AlCoHfRu (F-43m, #216) / PET-OMat-S (machine-learned potential) (remark: without LO-TO splitting) / top optical phonon 285 cm⁻¹
Ba2O6SbSc (Fm-3m, #225) / r²SCAN (remark: without LO-TO splitting) / top optical phonon 756 cm⁻¹
AgRhTi (C2/c, #15) / GGA-PBEsol (remark: without LO-TO splitting) / top optical phonon 250 cm⁻¹
Co4NbSc (F-43m, #216), +2% biaxial strain in the (110) plane, other dimensions held / HSE06 (remark: without LO-TO splitting) / top optical phonon 321 cm⁻¹
27R-CSi, +1.5% uniaxial strain along [1-100] / GGA-PBEsol (remark: without LO-TO splitting) / top optical phonon 934 cm⁻¹ [experiment: unstrained CSi (3-layer polytype, F-43m): highest zone-centre phonon 795 cm⁻¹ (Raman)]
Ge2TaW2Zr (P4mm, #99), on the lattice of ZrTaV2Ge2 / GGA-PBEsol (remark: without LO-TO splitting) / top optical phonon 303 cm⁻¹
HfSn2S6 (P-3m1), on the lattice of HfSn2Se6 / r2SCAN+D3(BJ) (remark: without LO-TO splitting) / top optical phonon 333 cm⁻¹
PtIr2Si4 (R-3m), at 3 GPa / GGA-PBEsol (remark: without LO-TO splitting) / top optical phonon 395 cm⁻¹
Al3As2In4P5 (R3m, #160) / r²SCAN (remark: without LO-TO splitting) / top optical phonon 451 cm⁻¹
Rh3Sb (Pm-3m, #221), +1.2% biaxial strain in the (001) plane / GGA-PBEsol (remark: without LO-TO splitting) / top optical phonon 233 cm⁻¹
EuIr2Ti2 (I4/mmm, #139), on the lattice of CaTi2Ir2 / GGA-PBEsol (remark: without LO-TO splitting) / top optical phonon 300 cm⁻¹
Ir4Ni (Immm) / r²SCAN (remark: without LO-TO splitting) / top optical phonon 221 cm⁻¹
ScBiS2 (C2/c), -1.6% uniaxial strain along [010] / GGA-PBEsol (remark: without LO-TO splitting) / top optical phonon 363 cm⁻¹
Pb2SeTe (Pmm2, #25), +0.8% uniaxial strain along [010] / GFN1-xTB (tight binding) (remark: without LO-TO splitting) / top optical phonon 140 cm⁻¹
AlAs3In3Sb (Cm, #8) / PET-OMat-S (machine-learned potential) (remark: without LO-TO splitting) / top optical phonon 329 cm⁻¹
AsNb2P (Pc, #7), +5.4% shear strain between [100] and [010] / GGA-PBEsol (remark: without LO-TO splitting) / top optical phonon 377 cm⁻¹